First-principles data

According to PET-MAD-S 1.6 (machine-learned potential), orthorhombic TiMoSi in Ima2, no. 46 has a cell volume per atom of 15 A^3/atom. At the DFT (r2SCAN) level, orthorhombic V$_{6}$Al$_{2}$C in Immm, no. 71 shows a cell volume per atom of 13 A^3/atom. According to DFT (r2SCAN), monoclinic In$_{2}$Ga$_{2}$AsSbP$_{2}$ in Pm, no. 6 (at a pressure of 0.5 GPa) has a cell volume per atom of 25 A^3/atom. At the PET-OMat-S (machine-learned potential) level, monoclinic BaCa$_{3}$Zn$_{4}$Ge$_{4}$ in C2/m, no. 12 shows a cell volume per atom of 24 A^3/atom. According to DFT (r2SCAN), monoclinic Cd$_{4}$Zn$_{2}$Se$_{5}$Te in Cm, no. 8 has a cell volume per atom of 28 A^3/atom. According to hybrid DFT (HSE06), orthorhombic Ag$_{2}$HgGeSe$_{2}$Te$_{2}$ in Fmm2, no. 42 (+1.5% [100] uniaxial strain) has a cell volume per atom of 30 A^3/atom. At the optB88-vdW level, aluminium arsenide (AlAs) shows a cell volume per atom of 23 A^3/atom. Experiment gives it a volume of 22.67 Å³/atom (diffraction). At the DFT-PBEsol level, B6P in R-3m shows a cell volume per atom of 9 A^3/atom. According to r2SCAN+rVV10, orthorhombic CrRh in Pmma, no. 51 (at a pressure of 4 GPa) has a cell volume per atom of 12 A^3/atom. At the PBE0 level, černýite (copper cadmium tin sulphide) shows a cell volume per atom of 21 A^3/atom. According to rMS-RPBEl, hexagonal CsLuSe$_{2}$ in P6$_{3}$/mmc, no. 194 has a cell volume per atom of 33 A^3/atom. At the r2SCAN+SOC level, zinc-blende strontium monoxide in F$\bar{4}$3m, no. 216 shows a cell volume per atom of 22 A^3/atom. Experimentally, SrO (Fm-3m) has a volume of 17.19 Å³/atom (298 K, diffraction). At the DFT-PBEsol level, rhombohedral Al$_{4}$AsBi$_{3}$ in R3m, no. 160 shows a cell volume per atom of 30 A^3/atom. At the DFT (r2SCAN) level, tetragonal CuBS$_{2}$ in I$\bar{4}$2d, no. 122 (biaxial ε$_{∥}$ = +1.5%, (100) plane) shows a cell volume per atom of 14 A^3/atom. At the DFT (r2SCAN) level, orthorhombic Ru$_{2}$Cu$_{2}$Zn$_{3}$Cd in Fmmm, no. 69 (biaxial ε$_{∥}$ = +2%, (001) plane) shows a cell volume per atom of 14 A^3/atom. According to hybrid DFT (HSE06), La3AlO in P4/mmm has a cell volume per atom of 25 A^3/atom. According to Stillinger-Weber (force field), tetragonal CdZn$_{3}$Se$_{4}$ in P$\bar{4}$m2, no. 115 has a cell volume per atom of 24 A^3/atom. At the DFT-PBEsol level, tetragonal SnSi$_{7}$ in P$\bar{4}$m2, no. 115 shows a cell volume per atom of 22 A^3/atom. According to DFT (r2SCAN), rhombohedral HgZnSeTe in R3m, no. 160 has a cell volume per atom of 29 A^3/atom. According to DFT (r2SCAN), tetragonal Ti$_{3}$Pt$_{4}$ in I4/mmm, no. 139 (-1.6% [100] uniaxial strain) has a cell volume per atom of 16 A^3/atom. At the MS-PBEl level, orthorhombic Zr$_{5}$Al in Cmmm, no. 65 shows a cell volume per atom of 22 A^3/atom. At the optB88-vdW level, CuAu-I-type PtMn (biaxial ε$_{∥}$ = +0.75%, (110) plane) shows a cell volume per atom of 15 A^3/atom. Experiment gives unstrained PtMn (P4/mmm) a volume of 14.66 Å³/atom (diffraction). According to DFT (r2SCAN), monoclinic SrCa$_{3}$Au$_{4}$As$_{4}$ in C2/m, no. 12 has a cell volume per atom of 23 A^3/atom. At the DFT-PBEsol level, cubic Ga$_{4}$PN$_{3}$ in Pm$\bar{3}$m, no. 221 shows a cell volume per atom of 11 A^3/atom.